Cu-Ni compound Cu4Ni [I4/mmm] by EAM (force field) -> volume 11.7 Å³/atom
Ru-Pt-Ni-Al compound Ru3PtNiAl5 [P4mm] by HSE -> volume 13.1 Å³/atom
Bi4As2S3 [P-3m1] by DFT-LDA -> volume 25.1 Å³/atom
calcium magnesium sulfide CaMgS2 [Pmmn] by DFT-LDA -> volume 20.4 Å³/atom
CuRhAl12 [R-3] by r²SCAN -> volume 15.1 Å³/atom
Ta-W compound Ta5W2 [C2/m], -1.5% equibiaxial strain in (001) by EAM (force field) -> volume 17.1 Å³/atom
Mn-Cr-Co compound Mn14CrCo [P4/mmm] by GGA-PBEsol -> volume 10.4 Å³/atom
nickel silver tin antimonide Ni3AgSn2Sb [Cm], under 4 GPa pressure by WC -> volume 16.6 Å³/atom
strontium titanium oxide SrTiO3 [I4/m], -1% equibiaxial strain in (001) by PET-OMAD-S (machine-learned potential) -> volume 13.8 Å³/atom; vs experiment: unstrained SrTiO3 (Pm-3m): volume = 11.91 Å³/atom (diffraction)
Gd3O2F4 [I4/mmm] by r²SCAN -> volume 12.9 Å³/atom
KIrS2 [P-3m1] by TM -> volume 20.1 Å³/atom
calcium titanium oxide CaTiO3 [Amm2] by r²SCAN -> volume 11.6 Å³/atom; vs experiment: CaTiO3 (Pnma): volume = 11.18 Å³/atom (diffraction)
barium calcium zinc sulfide BaCaZnS3 [Cmcm] by GGA-PBEsol -> volume 23.6 Å³/atom
Co-Al compound Co2Al5 [P63/mmc], +0.8% equibiaxial strain in (11-20) by EAM (force field) (remark: doubtful: the cells may differ in a second way, such as a distortion that only some of them made, so their differences needn't come from the stated change) -> volume 13.4 Å³/atom; vs experiment: unstrained Co2Al5 (P63/mmc): volume = 13.67 Å³/atom (diffraction)
Li2HgSnS2Se2 [Fmm2] by PET-MAD-S 1.6 (machine-learned potential) -> volume 24.6 Å³/atom
gold nickel oxide AuNiO2 [C2/c] by CHGNet 0.3.0 (machine-learned potential) -> volume 12.1 Å³/atom
ordered HgSe0.125Te0.875 [Pmm2], -1.2% equibiaxial strain in (001) by Stillinger-Weber (force field) -> volume 32.7 Å³/atom
SrSi2-type BaSi2, -1.2% equibiaxial strain in (001) by GGA-PBEsol -> volume 24.5 Å³/atom; vs experiment: unstrained BaSi2 (P-3m1): volume = 25.20 Å³/atom (diffraction)
magnesium tantalum oxide MgTa2O6 [P42/mnm], -1.5% equibiaxial strain in (001) by r²SCAN -> volume 11.2 Å³/atom; vs experiment: unstrained MgTa2O6 (P42/mnm): volume = 11.38 Å³/atom (diffraction)
lead cadmium tin sulfide Pb2CdSnS4 [Imm2] by GGA-PBEsol -> volume 23.8 Å³/atom
GeBiTe3 [P21/m] by rev-vdW-DF2 -> volume 31.1 Å³/atom
FeRu2Ga [Fm-3m], at 6 GPa by r²SCAN -> volume 12.9 Å³/atom
Mg14Si5O24 [Pbam], -1% equibiaxial strain in (001) by AM05 -> volume 9.8 Å³/atom; vs experiment: unstrained Mg14Si5O24 (Pbam): volume = 9.72 Å³/atom (diffraction)
manganese titanium fluoride MnTiF6 [P-1] by r²SCAN -> volume 13.8 Å³/atom
hafnium antimonide HfSb [P213] by r²SCAN -> volume 22.1 Å³/atom
Ti2CuAl [Pmmm], at 16 GPa by PET-MAD-S 1.6 (machine-learned potential) -> volume 13.4 Å³/atom
Heusler TiRu2Si, uniaxial strain ε = +0.5% along [110] by r²SCAN -> volume 13.3 Å³/atom
ordered Si0.5Sn0.5 [P3m1], -2.25% equibiaxial strain in (0001) by GGA-PBEsol -> volume 26.0 Å³/atom
ordered Cd0.375Zn0.625Te [R3m], under 3 GPa pressure by PET-OMAD-S+D3(BJ) (machine-learned potential) -> volume 27.6 Å³/atom
C18H10Te4 [P-1], under 3 GPa pressure by vdW-DF3-opt2 -> volume 11.0 Å³/atom
Ag3TeSe4 [Cmmm], -1% uniaxial strain along [001] by GGA-PBEsol -> volume 21.2 Å³/atom
RbY2TlSe4 [P-6m2] by GGA-PBEsol -> volume 28.7 Å³/atom